Simulation summary

According to PBE+D3, a 2D sheet of tellurium monoiodide (+0.75% biaxial strain in its plane) has an ionization potential (IP) of 5.08 eV.
At the DFT-PBE level, GeSi2C3 [P63mc] shows a calculated band-gap energy of 1.93 eV.
At the DFT-r2SCAN level, La2Y2Lu2O9 [P3m1] (+2.4% uniaxial strain along [0001], other dimensions held) shows a mean nearest-neighbour (NN) spacing of 2.312 Å, a minimum distance from La to its nearest neighbors of 2.277 Å and a maximum first-shell La–neighbour separation r$_{max}$ of 2.731 Å.
At the SevenNet-0+D3(BJ) (machine-learned potential) level, In3 S1 Se2 [Cm, monoclinic] (-1.5% biaxial strain in the (001) plane) shows an average volume per atom of 27.9 Å³ per atom.
At the MACE-MPA-0 (machine-learned potential) level, Ag2 O2 Pd1 [Immm, orthorhombic] (+2.4% biaxial strain in the (001) plane) shows an energy difference ΔE with respect to the unstrained lattice of 7.242 meV per atom and an average in-plane stress (tensile positive) of 3.270 GPa.
According to optB88-vdW, platinum disulfide [P$\bar{3}$m1, trigonal] (remark: without LO-TO splitting) has a highest-frequency Γ mode without LO–TO splitting of 336 cm⁻¹. When PtS2 (P-3m1) is measured, the highest zone-centre phonon is 343 cm⁻¹ (film, Raman).
At the DFT-PBE level, Ga1 In10 Sn1 [C2, monoclinic] (+2.4% biaxial strain in the (001) plane) shows a lattice parameter a of 11.82 Å, a unit-cell parameter b of 5.896 Å, a c-axis length of 10.02 Å, a crystallographic density D$_{x}$ of 6.808 g/cm^3, a mean nearest-neighbour (NN) spacing of 3.269 Å and a minimum distance from Ga to its nearest neighbors of 3.216 Å.
At the DFT (LDA) level, Ir1 Ni1 Ru2 [P2/m, monoclinic] (at 5 GPa) shows a D(E) averaged from about 0.2 eV below to about 0.2 eV above E$_{F}$ of 1.163 states/eV per atom and an average Fermi velocity of 4.044 10⁵ m/s.
At the rVV10 level, C5 Hf2 Ta3 [C2/m, monoclinic] shows a D(E) averaged from about 0.2 eV below to about 0.2 eV above E$_{F}$ of 0.265 states/eV per atom.
According to DFT-PBEsol, trigonal tellurium [P3$_{1}$21, trigonal] (+1.2% uniaxial strain along [1-100]) has an average transverse strain of -0.309 %.
At the optB86b-vdW level, C3 Nb1 Ta1 Ti1 [P3m1, trigonal] (+1.5% biaxial strain in the (10-10) plane) shows a D(E) averaged from about 0.2 eV below to about 0.2 eV above E$_{F}$ of 0.325 states/eV per atom.
At the DFT (LDA) level, Sn3ZnO4 [R3m] (at 0.5 GPa) shows a hole effective mass m$_{h}$* harmonically averaged over directions of 1.224 m_e.